Simulation summary

Formula	Symmetry	observed	Theory	Remark	Logarithmic volume derivative of the magnetic moment	Incompressibility K [GPa]
hexagonal W2Fe3P	#194	-	r²SCAN	-	1.35	236
tetragonal Sc5Co4Pt	#123	-	r²SCAN	-	1.98	109
cubic ScMgNiIr	#216	-	r²SCAN	-	5.95	132
tetragonal Sc9HfZr2	#123	-	r²SCAN	-	1.29	61.9
monoclinic ZnMnF4	#15	-	r2SCAN+U	-	0.08	63.1
tetragonal Ir2VGa	#123	-	r²SCAN	-	3.83	260
tetragonal SrCo4Al8	#139	-	r²SCAN	-	1.85	114
cubic Mn3Ge	#223	Mn3Ge (hexagonal, P63/mmc): bulk modulus = 66 GPa (resonant ultrasound spectroscopy)	r²SCAN	-	0.93	77.6
Ti3SiN4	Pm-3m	-	r²SCAN	-	10.7	248
tetragonal Sc2TiCu	#123	-	r²SCAN	-	1.59	76.7
EuMgPb	Pnma	-	r²SCAN	-	0.00	37.5
tetragonal VAu8	#139	-	r²SCAN	-	0.18	145
rhombohedral BaAg3F12	#167	-	r²SCAN	-	0.06	21.8
tetragonal La4Y5	#139	-	r²SCAN	-	1.68	30.0
trigonal Ta2WTe4Se2	#156	-	r2SCAN+rVV10	-	0.90	30.1
monoclinic Fe4Co3	#12	-	r²SCAN	-	0.41	196
orthorhombic Mg2Co2Al	#71	-	r²SCAN	-	1.15	80.1
Cr2Se3	P-31c	-	r²SCAN	-	0.46	61.4
CuMnIrS4	Imma	-	r²SCAN	-	1.40	102
trigonal V3GeCN	#164	-	r²SCAN	-	2.40	198
lacunar spinel GaV4Se8	#216	-	r²SCAN	-	0.46	69.2
double perovskite Ba2DyReO6	-	-	r²SCAN	4f moments left out	0.39	157
monoclinic Pd2O2F3	#15	-	r²SCAN	-	0.23	116
hexagonal FeWN2	#194	-	r²SCAN	-	0.12	295